{"formula": "CdAg6Al", "sg": "P4/mmm", "xc": "PBEsol", "c33 [GPa]": 133.2, "c44 [GPa]": 54.46, "Hill-averaged Poisson ratio": 0.374, "polycrystalline P-wave velocity [km s⁻¹]": 3.991, "isotropic aggregate VS [km s⁻¹]": 1.788, "ΘD (elastic) [K]": 234.6}
{"formula": "WNbSSe3", "sg": "P3m1", "xc": "rVV10", "c33 [GPa]": 58.95, "c44 [GPa]": 10.04, "Hill-averaged Poisson ratio": 0.273}
{"formula": "NbTiCN", "sg": "P-3m1", "xc": "PBEsol", "c33 [GPa]": 676.1, "c44 [GPa]": 138.5, "Hill-averaged Poisson ratio": 0.248, "polycrystalline P-wave velocity [km s⁻¹]": 8.850, "isotropic aggregate VS [km s⁻¹]": 5.123, "ΘD (elastic) [K]": 772.4, "experiment": "NbTiCN (alloy, Fm-3m): Poisson's ratio 0.22 (sound velocity)"}
{"formula": "Pt3YB", "sg": "P4mm", "xc": "PBEsol", "c33 [GPa]": 274.7, "c44 [GPa]": 47.55, "ħω_p (directional average) [eV]": 4.194, "ħω_p,ab [eV]": 4.054, "c-axis Drude plasma frequency [eV]": 4.461, "ρ × λ (directional average) [10⁻¹⁶ Ω m²]": 22.42}